Calculated properties

orthorhombic SnO (tin(II) oxide) in Cmce, #64, optimized from Cmce configuration 1 | r2SCAN+rVV10 | E_form: -1.30 eV/atom [expt.: SnO (P4/nmm): formation enthalpy -285.8 kJ/mol (298 K, Barin thermochemical tables)]
HgSnSeTe in P-6m2 | SCAN (remark: doubtful: it includes the strain energy of another functional's geometry) | E_form: -0.04 eV/atom